Simulation summary

Formula	Space group	Case	Theory	Remark	Result	experiment
L1₀-ordered AgAu	-	+0.5% (100) biaxial strain	PBEsol	-	calculated bandgap energy 0.00 eV	-
ordered Mg0.25Zn0.75O	P3m1, no. 156	-3.6% (0001) biaxial strain	PBEsol	-	strain component in the direction normal to (0001) 3.555 %	-
ordered In0.5Ga0.5P	R3m, no. 160	+2% (0001) biaxial strain, out-of-plane dimension fixed	PBE	-	conduction-band effective mass 0.04 m_0	In0.5Ga0.5P (alloy, F-43m): electron mass 0.092 m_e (film, optically detected cyclotron resonance)
Zn2MgS3	P3m1, no. 156	-	PBEsol+D3(BJ)	-	conduction-band effective mass 0.18 m_0	-
PtNi3	R-3m, no. 166	-	PBEsol	-	mean density of states in a window of roughly ±0.2 eV centred on E_F 1.602 states/eV per atom; average Fermi velocity 2.681 10⁵ m/s; spin polarisation near the Fermi level -76.21 %; maximum spin magnetic moment on a single atom 0.707 μ_B	-
PbRuBa2O6	P4/mmm, no. 123	+1.2% uniaxial strain parallel to [100]	PBEsol	doubtful	mean density of states in a window of roughly ±0.2 eV centred on E_F 0.189 states/eV per atom; spin polarisation near the Fermi level -30.08 %	-
Ti2Sr2O3Se3	Cmmm, no. 65	-	HSE06	doubtful: the step to a band edge, which was taken from another method's bands, may not hold here	calculated bandgap energy 0.88 eV	-
InGa3Se4	P3m1	-	PBE+D3(BJ)	-	mean atomic volume 25.6 Å³/atom	-
HfWCo2Si2	Pmc21	-	PBE	-	mean atomic volume 13.4 Å³/atom	-
Bi3Se4Br	C2/m, no. 12	-1.6% uniaxial strain parallel to [010]	SevenNet-l3i5+D3(BJ) (machine-learned potential)	-	mean atomic volume 28.1 Å³/atom	-
Al3GaO6	Cm	-	HSE06@PBE	-	calculated lowest direct band-gap energy E_dir 5.679 eV	Al3GaO6 (alloy, R-3c): band gap 7.88 eV (film, XPS energy-loss onset)
Ti2ZrPb3O9	P4mm, no. 99	-0.75% (001) biaxial strain	PBE	-	conduction-band effective mass 0.98 m_0	-